Compound & Symmetry & Case & expt. & Functional & Remark & Result \\
\hline
orthorhombic Mn$_2$Ir & Cmmm, no. 65 & (100)-oriented surface & - & r²SCAN & - & electron work function 4.5 eV \\
rhombohedral CdIn$_3$Sb$_3$Te & R3m, no. 160 & (02-21)-oriented surface & - & r²SCAN+rVV10 & may be polar & surface energy γ 0.6 J m⁻² \\
CuPt-ordered Ga2AsP & R3m & - & - & HSE06+D3 & - & ΔH$_f$ -0.5 eV atom⁻¹ \\
ZrRh2Au & P4/mmm & - & - & GGA-PBEsol & - & shear modulus G 101 GPa; tensile modulus 262 GPa \\
cubic MnPd$_7$ & Fm-3m, no. 225 & (331)-oriented surface & - & r²SCAN & - & surface energy γ 1.8 J m⁻² \\
orthorhombic Cu$_2$CoTeO$_6$ & Ibca, no. 73 & - & - & r²SCAN+U+rVV10 & - & ΔH$_f$ -1.1 eV atom⁻¹ \\
cubic zirconium oxysulfide & - & - & - & TASK & - & computed TASK lowest direct band gap minus fundamental band gap 0.64 eV \\
Tl3AuO6 & P-1 & - & - & r²SCANh & - & cell volume per atom 14 A^3/atom \\
monoclinic AgZn$_2$GaSe$_4$ & Cm, no. 8 & - & - & HSE & - & n-type Fermi surface complexity factor N$_v$*K* from HSE06 0.9; effective mass m* of electrons along the axis of smallest mass from the HSE06 hybrid functional 0.13 mₑ; HSE06 electron effective mass along the heaviest direction 0.16 mₑ; smallest HSE06-calculated vertical energy difference between the electron band and the next band near the CB edge 1.08 eV; assured n-type complexity factor calculated with the HSE06 hybrid functional 0.9; assured electron density-of-states effective mass (HSE06) 0.14 mₑ \\
cubic Ga$_4$Sb$_3$As & P-43m, no. 215 & - & - & perturbation theory (r²SCAN) & - & ε$_{inf}$ specified in the AMSET settings 15.0 \\
hexagonal TbCd$_3$ & P6$_3$/mmc, no. 194 & - & - & r²SCAN & - & shear modulus G 21 GPa; tensile modulus 57 GPa \\
trigonal Ba$_3$P$_2$S$_8$ (barium orthothiophosphate) & P-3m1, no. 164 & (10-11)-oriented surface & - & r²SCAN & - & surface energy γ 0.3 J m⁻² \\
tetragonal HfZnAl$_2$ & P4/mmm, no. 123 & (100)-oriented surface & - & r²SCAN+rVV10 & - & surface energy γ 2.0 J m⁻² \\
hexagonal close-packed lithium & - & - & volume = 21.34 Å³/atom (78 K, diffraction) & r²SCAN & - & cell volume per atom 21 A^3/atom \\
Ca2Hf7O16 & R-3 & - & - & r²SCAN & - & r2SCAN-BTE κ$_l$ ∥ a at 300 K 4.72 W/(m K); κ$_{ph}$(300 K) parallel to b from the Peierls–Boltzmann equation at the r²SCAN level 4.72 W/(m K); κ$_L$ along c at 300 K (r2SCAN-BTE) 4.75 W/(m K); thermal-conductivity-weighted median phonon mean free path at 300 K from r2SCAN BTE calculations 40.6 nm; average lattice thermal conductivity κ$_L$ at 300 K without isotope scattering (Boltzmann transport equation, r2SCAN) 4.74 W/(m K); Γ$_{4ph}$/Γ$_{total}$ of heat-carrying phonons at 300 K (r2SCAN, BTE) 4.7 % \\
alpha-sodium manganese dioxide & C2/m, no. 12 & - & - & r²SCAN & - & B$_0$ 104 GPa \\